cubic BaF2 [Fm-3m]; DFT-PBEsol; bulk modulus B: 62 GPa [lab value: bulk modulus = 57 GPa (cubic, polycrystal, 293 K)]
Li2RhIn [F-43m]; DFT-PBEsol; average volume per atom: 15.1 Å³ per atom
ordered InP0.75As0.25 [P-4m2]; PET-OMAD-S (machine-learned potential); elastic modulus C44: 40.15 GPa; ν (Hill average): 0.294; calculated Vickers hardness (empirical relation): 4.505 GPa; aggregate compressional wave velocity VP: 4.524 km/s; aggregate shear-wave velocity VS: 2.445 km/s; Debye temperature from elastic constants: 273.9 K
RuIrGeTi [P4mm]; DFT-PBEsol; ρλ figure of merit for basal-plane transport: 9.025 10⁻¹⁶ Ω m²; ρ × λ parallel to the c axis: 28.88 10⁻¹⁶ Ω m²
Hf2CO [R3m]; SevenNet-0 (machine-learned potential) (remark: doubtful: it relaxed to a cell whose proportions differ from the given one's by over 8%); wavenumber of the lowest-lying optical phonon at the Brillouin zone centre (negative if imaginary): 68.90 cm⁻¹
rock-salt NaBr [Fm-3m], pressure: 2 GPa; DFT-PBEsol; orientationally averaged effective hole mass (harmonic average): 0.874 m_0; isotropic shear modulus μ (Hill approximation): 15.14 GPa; isotropic Young's modulus in the Voigt–Reuss–Hill (VRH) scheme: 39.14 GPa; elastic modulus C11: 68.63 GPa; elastic modulus C12: 12.83 GPa [lab value: NaBr (Fm-3m) at ambient pressure: shear modulus = 11.6 GPa, C11 = 48 GPa (4.2 K); NaBr (cubic, Fm-3m) at ambient pressure: Young's modulus = 28 GPa (293 K, polycrystal average from single-crystal data); NaBr (rock-salt, Fm-3m) at ambient pressure: C12 = 9.7 GPa (single crystal, 293 K)]
galena (PbS) [Fm-3m], at 3 GPa; DFT (LDA); average volume per atom: 23.8 Å³ per atom [lab value: PbS (Fm-3m) at ambient pressure: volume = 25.91 Å³/atom (150 K, diffraction)]
Lu [P63/mmc], at 1 GPa; PET-OMAD-S (machine-learned potential); bulk modulus B: 51 GPa [lab value: Lu (P63/mmc) at ambient pressure: bulk modulus = 47.6 GPa (CRC handbook value)]
rutile-type RuO2, uniaxial strain ∥ [001]: +1%, transverse dimensions constant; DFT-PBEsol; ab-plane electron-phonon resistivity at 300 K: 36.92 μΩ cm; c-axis electron-phonon resistivity at 300 K: 38.93 μΩ cm; λ: 0.785; electron mean free path (EMFP) at 300 K: 4.485 nm [lab value: unstrained RuO2 (P42/mnm): resistivity = 40 μΩ cm (298 K), resistivity = 36 μΩ cm (along c, 295 K, AC four-probe)]
Si; DFT (LDA); average volume per atom: 19.6 Å³ per atom [lab value: volume = 20.02 Å³/atom (diffraction)]
Hf2ZrC3 [P-3m1]; DFT-PBEsol; ab-plane electron-phonon resistivity at 300 K: 14.88 μΩ cm; c-axis electron-phonon resistivity at 300 K: 14.70 μΩ cm; λ: 0.185; electron mean free path (EMFP) at 300 K: 22.92 nm
AgCuAl2 [P2/m]; DFT (LDA); electronic DOS in a window of about ±0.2 eV centered on the Fermi energy: 0.310 states/eV per atom; average electron speed at the Fermi level: 8.857 10⁵ m/s